First-principles data

[PBEsol] B₄N₂AsP (P1, #1), ε = +2% along [001], all other strain components zero: density of electronic states g(E) within roughly 0.2 eV on either side of the Fermi level = 0.152 states/eV per atom, strain energy per atom = 5.267 meV atom⁻¹, σ (uniaxial, tension positive) = 8.320 GPa
[AM05] In₃As₂Sb (Cm, #8), ordered, space group Cm, 44% unlike pairs (remark: doubtful: it includes the strain energy of another functional's geometry): formation energy = -0.15 eV per atom
[PBE] WHf₄C₅ (R3̄m, #166): volume per atom = 11.9 Å³/atom
[PBE+D3(BJ)] GeSSe (P3m1), -1% uniaxial strain along [11-20]: density of electronic states g(E) within roughly 0.2 eV on either side of the Fermi level = 0.213 states/eV per atom, strain energy per atom = 0.615 meV atom⁻¹, σ (uniaxial, tension positive) = -0.999 GPa
[PBEsol] RuSTe (Cm): unit-cell parameter a = 18.63 Å, b-axis length = 3.707 Å, unit cell dimension c = 5.138 Å, theoretical density = 7.324 g/cm³, mean nearest-neighbour distance = 2.402 Å, lattice angle β of the conventional cell = 91.03 °
[SevenNet-l3i5 (machine-learned potential)] Mg₂SnSiO₆ (Cm, #8): volume per atom = 12.1 Å³/atom
[HSE06@PBE] W₃MoS₈ (P6̄m2, #187), -0.75% biaxial strain parallel to (0001): calculated band gap = 1.32 eV [observed: Mo0.25W0.75S2 (alloy, P63/mmc): band gap 2.27 eV (1 layer, 300 K, scanning tunnelling spectroscopy)]
[PBE+D3] In₂SeS (P3̄m1, #164): formation energy = -0.58 eV per atom
[PET-OMAD-S (machine-learned potential)] HfTi₂Si₃ (Cmmm, #65): volume per atom = 15.3 Å³/atom
[PBEsol] MnFe₆Co (P4/mmm, #123), -1% biaxial strain parallel to (001): magnetic moment per atom = 2.05 μ_B/atom
[GLLB-SC] Sr₂SnTiO₆ (Fm3̄m, #225) (remark: doubtful): electron effective mass = 3.27 mₑ
[PET-MAD-S 1.6 (machine-learned potential)] InGa₂YN₄ (P3m1, #156): elastic stiffness constant C44 = 13.63 GPa
[r2SCAN] Ga2Al2N3Sb (Pm), -1.5% biaxial strain in the (001) plane: density of electronic states g(E) within roughly 0.2 eV on either side of the Fermi level = 0.083 states/eV per atom
[MACE-MPA-0 (machine-learned potential)] Hf₂NSe (Pmm2, #25): VRH shear modulus G = 64.27 GPa, Young's modulus (Voigt–Reuss–Hill average) = 170.0 GPa, Poisson's ratio from the Hill-averaged bulk and shear moduli = 0.323, longitudinal acoustic velocity (polycrystalline average) = 4.565 km/s, transverse elastic wave velocity in the polycrystal = 2.335 km/s, Θ_D (elastic) = 310.1 K
[PET-MAD-S 1.6+D3(BJ) (machine-learned potential)] Ga3AlAsSb3 (R3m): bulk elastic modulus = 57 GPa
[PW91] Ga₅AlAs₆ (P3m1, #156), +2.4% biaxial strain in (0001), no Poisson relaxation (remark: doubtful: the gap is so narrow that the bands may be inverted): electron effective mass = 0.02 mₑ
[PBE] PdNi₃Si₄ (Pm, #6): average distance from the Pd site to its 6 nearest neighbors = 2.477 Å
[r2SCAN] Cd₂HgZnS₄ (P3m1, #156), +1.6% biaxial strain in (0001), no Poisson relaxation: hole effective mass m_h* harmonically averaged over directions = 0.336 mₑ, strain energy per atom = 4.544 meV atom⁻¹, average in-plane stress (σ_xx + σ_yy)/2 (tensile > 0) = 2.025 GPa
[LDA] MgCdGa₄O₈ (F4̄3m, #216), +1% biaxial strain parallel to (001): volume per atom = 10.9 Å³/atom
[WC] BaSrHf₂O₆ (Imm2, #44): calculated band gap = 3.90 eV
[r2SCAN+D3(BJ)] zinc silicon nitride (ZnSiN₂) (P6̄m2, #187), pressure: 12 GPa: volume strain ε_V = -8.049 %
[PBE+D3] ZnTe (F-43m), +1.5% biaxial strain in the (001) plane: volume per atom = 29.6 Å³/atom [observed: unstrained ZnTe (F-43m): volume 28.22 Å³/atom (diffraction)]
[LDA] RbAgGeF6 (P3m1), -0.8% uniaxial strain along [0001] (remark: doubtful: it relaxed to a cell whose proportions differ from the given one's by over 8%): volume per atom = 12.9 Å³/atom
[SCAN] nickel trialuminide (NiAl₃) (I4/mmm, #139): calculated band gap = 0.00 eV [observed: NiAl3 (Pnma): band gap 0 eV (metallic, no gap)]